First-principles data

Ba2Cu2SSe2 (C2/m, No. 12) by HLE17 → CBM effective mass 0.63 mₑ
HgZnTe2 (I-42d, No. 122), at p = 4.5 GPa by HSE06 → unit cell dimension a 6.185 Å, c-axis lattice parameter 12.29 Å, ρ 7.363 g/cm^3, average nearest-neighbor distance 2.632 Å, minimum first-shell distance around Te 2.589 Å, distance from Te to its farthest first-shell neighbor 2.761 Å
MgCdHgTe3 (Cm) by HLE16 → direction-averaged hole mass m_h (harmonic mean) 0.380 mₑ
Cd5SnS5Te (P3m1, No. 156) by HSE06 → average volume per atom 22.5 Å^3/atom
SrLu2S2H4 (I4/mmm, No. 139) by CHGNet 0.3.0 (machine-learned potential) → average volume per atom 14.5 Å^3/atom
Ti2CN (I41/amd, No. 141) by BEEF-vdW → density of states within about 0.2 eV of the Fermi energy 0.325 states/eV per atom
TiRu2 (P-6m2, No. 187), same cell size and shape as MoRu2 by PBEsol → bulk resistivity × MFP, c direction 10.44 10⁻¹⁶ Ω m²
NaScO2 (R3m, No. 160) by WC → calculated lowest direct bandgap 4.639 eV
Cs3Bi2Br9 (P-3m1), -1.5% biaxial strain in the (0001) plane by rev-vdW-DF2 → average volume per atom 38.4 Å^3/atom [expt.: unstrained Cs3Bi2Br9 (P-3m1): volume = 38.79 Å³/atom (diffraction)]
TaRuPt4 (F-43m, No. 216) by MACE-MPA-0 (machine-learned potential) → polycrystalline longitudinal sound velocity 4.572 km/s, polycrystalline transverse sound velocity 2.275 km/s, Debye temperature derived from elastic moduli 300.0 K
LuInO3 (Imma, No. 74) by PBEsol (remark: without LO-TO splitting) → highest phonon wavenumber at q = 0 (without LO–TO splitting) 634 1/cm
RhGeO4 (Cmmm, No. 65), +2% [010] uniaxial strain by LDA → lowest zone-centre optic mode frequency (negative when imaginary) 106.5 1/cm
cubic trisodium antimonide, +1% [001] uniaxial strain by revM06 → average volume per atom 25.4 Å^3/atom [expt.: unstrained Na3Sb (P63/mmc): volume = 29.48 Å³/atom (diffraction)]
Y2SeH4 (R-3m, No. 166) by PBEsol → C13 32.70 GPa, C33 182.3 GPa, C44 49.52 GPa, ν_VRH 0.213, polycrystalline longitudinal sound velocity 5.808 km/s, polycrystalline transverse sound velocity 3.507 km/s
AuBGeO4 (I-4, No. 82), same cell size and shape as AgBGeO4 by HSE06 → average nearest-neighbor distance 1.640 Å, mean Au-site bond distance (CN = 4) 2.356 Å
CaMg2CdO4 (Cmmm), +3% biaxial strain in the (001) plane, other dimensions held by r2SCAN → calculated lowest direct bandgap 3.210 eV
Mg3ZnZr4Rh4 (I4mm, No. 107) by HSE06 → density of states within about 0.4 eV of the Fermi energy 0.446 states/eV per atom, ΔE_mix vs. P4/nmm MgZrRh and P4/nmm ZnZrRh -0.423 meV/atom
LaScGe2 (Amm2, No. 38) by AM05 → average volume per atom 22.8 Å^3/atom
Ti2ZnN (R-3m, No. 166) by PET-OMat-S (machine-learned potential) → lowest zone-centre optic mode frequency (negative when imaginary) 126.8 1/cm
Ga3N2Sb (Cm, No. 8) by HSE06 → calculated E_g 0.00 eV
B20 nickel monosilicide, -2.4% [001] uniaxial strain by r2SCAN → lowest zone-centre optic mode frequency (negative when imaginary) 94.48 1/cm
Y6PO12 (R-3) by r2SCAN → density of states within about 0.4 eV of the Fermi energy 0.584 states/eV per atom
AuSnAs (P3m1, No. 156) by PBEsol → lowest zone-centre optic mode frequency (negative when imaginary) 96.78 1/cm
Hf3ZrAl2 (P-3m1, No. 164), same cell size and shape as Hf3NbAl2 by SCAN → density of states within about 0.2 eV of the Fermi energy 0.842 states/eV per atom